First-principles data

YRhO₃ in R-3c by hybrid DFT (HSE06) -> calculated direct gap Eg^dir 2.70 eV
TlScS₂ in P-3m1 by r²SCAN+rVV10 -> density ρ 5.62 g/cm3, formation energy ΔEcp relative to the most competing phases 34 meV atom⁻¹, crystal binding energy relative to isolated atoms 4.75 eV per atom
Li3CuO2 in Ibam by rev-vdW-DF2 -> density ρ 3.46 g/cm3, formation energy ΔEcp relative to the most competing phases 16 meV atom⁻¹
SrBi₂O₆ in P-31m by DFT (r2SCAN) -> density ρ 6.91 g/cm3, formation energy ΔEcp relative to the most competing phases 21 meV atom⁻¹, crystal binding energy relative to isolated atoms 4.06 eV per atom
RbSiHSe in C2/m by r²SCAN+rVV10 -> volume per atom 23.9 Å³/atom
TiC/HfO₂(2.5 nm)/SiO₂(0.7 nm) MOS structure whose oxygen and contact planes respectively contain 3 N and 4 Al by VASP (PBE) -> threshold gate voltage -0.0597 V, common logarithm of the gate leakage current per unit area -5.27 A/cm², effective metal work function 4.16 eV
YCBr in C2/m by r²SCAN+rVV10 -> density ρ 4.67 g/cm3, formation energy ΔEcp relative to the most competing phases -9 meV atom⁻¹, crystal binding energy relative to isolated atoms 5.82 eV per atom, density of states at the Fermi energy 0.24 per eV per atom
CsCdPO4 in P63, gap: HSE06, wavelength: 589, thickness: 500 by an independent-particle absorption spectrum (r²SCAN+rVV10, shifted to HSE06's gap) -> calculated blueshift of the optical absorption onset from the electronic band gap 0.88 eV, difference in optical absorption threshold between polarizations 0.08 eV, linear absorption coefficient at a wavelength of 589 nm 0.00 per μm, theoretical maximum solar cell efficiency for a film 500 nm thick 0.0 %, index of refraction n for 589 nm light 1.65, birefringence at 589 nm 0.031
BaCu₂MnO₆ in R-3 by r²SCAN+U (remark: the magnetic order is undecided) -> magnetization M 0.10 Bohr magnetons per atom
CsSrPd₃Sb₃ in C2/m by a learned potential, at 300 K with vibrations, on a structure that the potential relaxed and DFT didn't -> finite-temperature volume V at room temperature (MLIP, vibrations included) 26.17 Å³/atom
4H-SiC, doped with 10^18.5 cm⁻³ Al, grown at 1700 °C with anion share 1 by VASP (PBEsol with hybrid band edges) (remark: in holes, at the solubility limit) -> doping limit in cm⁻³ (log10) 17.19
SmNi2P2 in I4/mmm by DFT (r2SCAN) (remark: 4f moments left out) -> magnetization M 0.00 Bohr magnetons per atom
MoS2: monolayer MoS2 with 1 C added and 2 S removed, structure de7930 by our DFT code (PBEsol) -> energy difference ΔE with respect to the starting configuration 1.63 eV
KLuS₂ in R-3m by DFT (r2SCAN) -> volume per atom 24.8 Å³/atom; vs experiment: volume = 24.61 Å³/atom (301 K, diffraction)
CaB₂O₄ in Pbcn by DFT (r2SCAN) -> electronic dielectric permittivity εel (r2SCAN meta-GGA) 2.73
β-MoNi₄, (121) surface plane, non-spin-polarized by r²SCAN+rVV10 -> surface energy per unit area 2.84 J m-2